First-principles data

r2SCAN+rVV10 predicts that MgP₂SnS₆ (C2, No. 5) has a volume of 22.7 Å³/atom.
PBEsol+D3(BJ) predicts that AlIn2GaAs4 (P-42m) has a volume of 24.7 Å³/atom.
PET-MAD-S 1.6 (machine-learned potential) gives Hf₂CN (P4/mmm, No. 123) a volume of 12.1 Å³/atom.
r2SCAN meta-GGA gives Sc₅InN₆ (C2/m, No. 12) a volume of 11.7 Å³/atom.
DFT (PBE) gives ZrTiN2 (Pmmn) a volume of 10.9 Å³/atom.
PBE+D3(BJ) predicts that BiInSb₂Te₆ (Cm, No. 8) has a volume of 31.6 Å³/atom.
PET-MAD-S 1.6 (machine-learned potential) predicts that α′-Ag₃In has a volume of 18.4 Å³/atom. Experiment gives Ag3In (Pm-3m) a volume of 17.79 Å³/atom (diffraction).
PBE+D3(BJ) gives GeCrTe₃ (R3̄, No. 148) a volume of 26.5 Å³/atom. In experiments on GeCrTe3 (R-3), the volume is 27.36 Å³/atom (270 K, diffraction).
EAM (force field) gives hcp Co (P63/mmc) a volume of 11.1 Å³/atom. Experiment gives it a volume of 11.08 Å³/atom (diffraction).
DFT-LDA predicts that CdMg₃Te₄ (Pm, No. 6) has a volume of 33.2 Å³/atom.
r2SCAN meta-GGA gives Cd₅MgS₅Se (P31m, No. 157) a volume of 25.5 Å³/atom.
SevenNet-l3i5 (machine-learned potential) predicts that InCu3O2 (R-3m) has a volume of 15.5 Å³/atom.
DFT (PBEsol) predicts that TaNbAs₄ (Cm, No. 8) has a volume of 17.7 Å³/atom.
optB88-vdW gives TaNbW₂Se₈ (Pmm2, No. 25) a volume of 22.3 Å³/atom.
WC predicts that Mg₂Zn₅CdO₈ (Pm, No. 6) has a volume of 12.4 Å³/atom.
DFT (PBE) predicts that PdSeS (Pca2₁, No. 29) (remark: doubtful: it relaxed to a cell whose proportions differ from the given one's by over 8%) has a volume of 23.4 Å³/atom.